First-principles data

* C₂H₄P₄ (Cc, no. 9), under an applied pressure of 1.5 GPa: rVV10 V/N 14.5 Å³/atom
* Ir₂O₂BrCl₃ (C2, no. 5): r2SCAN+rVV10 V/N 18.8 Å³/atom
* Ir₄Mn (C2/m, no. 12), under an applied pressure of 4 GPa: PET-OMat-S (machine-learned potential) V/N 13.9 Å³/atom
* Zr₂NbCo₂ (Immm, no. 71): HSE06 V/N 16.6 Å³/atom
* HfZr₃Pb₂As₂ (P3m1, no. 156): SevenNet-0 (machine-learned potential) V/N 23.1 Å³/atom
* Hg₂ZnSeTe₂ (P3m1, no. 156), under an applied pressure of 2 GPa: MACE-MPA-0 (machine-learned potential) V/N 31.0 Å³/atom
* Cd5HgO6 (C2/m), -0.8% biaxial strain in the (001) plane: r2SCAN V/N 13.3 Å³/atom
* HfZr₂VN₄ (Cm, no. 8), uniaxial strain ∥ [100]: -0.75%: r2SCAN V/N 11.3 Å³/atom
* paramontroseite VO₂: PET-OMat-S (machine-learned potential) (remark: doubtful: it relaxed to a cell whose proportions differ from the given one's by over 8%) V/N 11.3 Å³/atom; vs observed: volume 11.21 Å³/atom (diffraction)
* InAlPSb (R3m, no. 160): OFR2 V/N 26.9 Å³/atom
* NiAg₆Al (P4/mmm, no. 123): MACE-MPA-0 (machine-learned potential) V/N 16.7 Å³/atom
* Sn₄HgSe₅ (I4/mmm, no. 139): PBEsol V/N 25.6 Å³/atom
* BaZrF6 (Fm-3m): PBEsol V/N 24.0 Å³/atom; vs observed: BaZrF6 (Cmme): volume 15.02 Å³/atom (293 K, diffraction)
* TaNbMo12 (R-3), -0.75% biaxial strain in the (0001) plane: r2SCAN V/N 15.8 Å³/atom
* SrMg6Al2 (P4/mmm), +1.5% biaxial strain in the (001) plane: vdW-DF-cx V/N 24.8 Å³/atom
* CdSnS (P3m1, no. 156): MS2 V/N 23.1 Å³/atom
* Pb₄HgSeTe₄ (I4mm, no. 107): HSE06 V/N 32.8 Å³/atom
* W3Au (Pm-3n): EAM (force field) V/N 17.1 Å³/atom
* InBiS₂ (R-3m, no. 166), +2.4% equibiaxial strain in (0001): PBEsol V/N 26.1 Å³/atom
* CaPbY₄O₈ (F-43m, no. 216): r2SCAN V/N 16.4 Å³/atom
* TlCuO (P2₁/m, no. 11): r2SCAN V/N 19.2 Å³/atom
* ScLuAl₂O₆ (P-3m1, no. 164): r2SCAN V/N 10.9 Å³/atom
* PtTe2 (P-3m1), +2% biaxial strain in the (0001) plane: LDA V/N 24.3 Å³/atom; vs observed: unstrained PtTe2 (P-3m1): volume 24.43 Å³/atom (diffraction)
* K3SeO4F (P-43m): PET-OMat-S (machine-learned potential) V/N 19.7 Å³/atom
* SnSeO₅ (C2/c, no. 15), under an applied pressure of 1.5 GPa: r2SCAN V/N 14.0 Å³/atom
* Y₂CrAlO₆ (P4/mmm, no. 123): r2SCAN (remark: not the ground state) V/N 10.5 Å³/atom
* SrPdCuZn (R3m, no. 160): HSE06 V/N 22.0 Å³/atom
* NbWCN (P3m1, no. 156): SevenNet-0 (machine-learned potential) V/N 11.1 Å³/atom
* Bi₃SbSe₂Te₄ (Pm, no. 6), +2% equibiaxial strain in (010): GFN1-xTB (tight binding) V/N 29.5 Å³/atom
* Ba₂CaMnO₆ (Fm-3m, no. 225): PBEsol V/N 13.5 Å³/atom
* Ni₄Rh₅Cu (P4/mmm, no. 123): MACE-MPA-0 (machine-learned potential) V/N 12.9 Å³/atom
* ZrSiGe₂ (Pmm2, no. 25): r2SCAN V/N 25.8 Å³/atom